Calculated properties

In experiments on ZnSe (F-43m), the volume is 22.55 Å³/atom (diffraction).
Task: estimate the r²SCAN+rVV10 result for zinc selenide [P6_3mc, hexagonal].
Answer: volume 22.4 Å³/atom

Q: What does r²SCAN+rVV10 give for Au(SO3)Br [P-1, triclinic]?
A: The volume is 17.7 Å³/atom.

Task: estimate the r²SCAN result for CuGeAsTe [Pmn2_1, orthorhombic].
Answer: volume 24.3 Å³/atom

Task: estimate the r²SCAN+rVV10 result for ZrTiS6 [Pm, monoclinic].
Answer: volume 19.8 Å³/atom

Task: estimate the r²SCAN+rVV10 result for Fe3Al2Ge [P6_3/mmc, hexagonal].
Answer: volume 13.0 Å³/atom

Task: estimate the r²SCAN result for K3SnSe3 [P21/c].
Answer: volume 33.8 Å³/atom

Task: estimate the r²SCAN+U result for Sr16CuNi15O48 [P-1, triclinic].
Answer: volume 12.0 Å³/atom

In experiments on LaCoAl4 (Pmma), the volume is 18.40 Å³/atom (diffraction).
Q: What does r²SCAN give for LaCoAl4 [Pmma, orthorhombic]?
A: The volume is 18.0 Å³/atom.

Task: estimate the r²SCAN result for manganese monogermanide [P6/mmm, hexagonal].
Answer: volume 15.2 Å³/atom

Q: What does r²SCAN give for Mn2Al [I4/mmm, tetragonal]?
A: The volume is 13.5 Å³/atom.

Task: estimate the GGA-PBEsol result for CaMg7Hg8O16 [C2/m].
Answer: volume 13.7 Å³/atom

As measured, TiTe2 (P-3m1) has a volume of 26.76 Å³/atom (diffraction).
Task: estimate the r²SCAN+rVV10 result for 1T-TiTe2 [P-3m1].
Answer: volume 27.3 Å³/atom

Task: estimate the r²SCAN+rVV10 result for SrMnSb2 [P4/nmm].
Answer: volume 27.9 Å³/atom

Q: What does r²SCAN give for Li5ScO4 [P2/m, monoclinic]?
A: The volume is 8.7 Å³/atom.

Q: What does r²SCAN give for Zn2GaAsN4 [Pmn2_1, orthorhombic]?
A: The volume is 11.4 Å³/atom.

Q: What does r²SCAN+rVV10 give for KCdSb [P4/nmm, tetragonal]?
A: The volume is 31.4 Å³/atom.

Q: What does r²SCAN+rVV10 give for RhGeTe4 [P2/m, monoclinic]?
A: The volume is 25.2 Å³/atom.

Q: What does r²SCAN give for Cu3AsTe4 [I-42m, tetragonal]?
A: The volume is 26.5 Å³/atom.

Task: estimate the r²SCAN result for Pd4Pt5Al4 [I4/m, tetragonal].
Answer: volume 14.6 Å³/atom

In the lab, InAs (F-43m) shows a volume of 27.79 Å³/atom (diffraction).
Task: estimate the r²SCAN+rVV10 result for indium arsenide.
Answer: volume 28.1 Å³/atom

Q: What does r²SCAN give for Mg7NbBe8Si16P32 [I-4, tetragonal]?
A: The volume is 18.8 Å³/atom.

Task: estimate the r²SCAN result for EuTiAs2 [R-3m, rhombohedral].
Answer: volume 21.8 Å³/atom

Q: What does r²SCAN+U give for PrY15Mo16O48 [Cm, monoclinic]?
A: The volume is 12.4 Å³/atom.

Task: estimate the r²SCAN result for orthorhombic yttrium cobaltite.
Answer: volume 10.2 Å³/atom

Q: What does r²SCANh give for Cu2MoO4 [C2/c] (no spin)?
A: The volume is 13.9 Å³/atom.

Q: What does r²SCAN+U give for Y2CrSbO7 [Imma, orthorhombic]?
A: The volume is 12.0 Å³/atom.

Task: estimate the r²SCAN+U result for Mn16O31Cl [Fmm2, orthorhombic].
Answer: volume 9.6 Å³/atom

Task: estimate the r²SCAN+U result for Na12Co4TaO4(CO3)4(PO4)3 [P1].
Answer: volume 11.9 Å³/atom

Q: What does r²SCAN+rVV10 give for MgHgO2 [R-3m]?
A: The volume is 11.7 Å³/atom.

Task: estimate the HSE06 result for SrLaN2 [C2/m].
Answer: volume 19.6 Å³/atom

Task: estimate the GGA-PBEsol result for PrPdSb [P63/mmc].
Answer: volume 23.9 Å³/atom

Task: estimate the r²SCAN result for Ni4Au2Si7 [C2/m, monoclinic].
Answer: volume 13.8 Å³/atom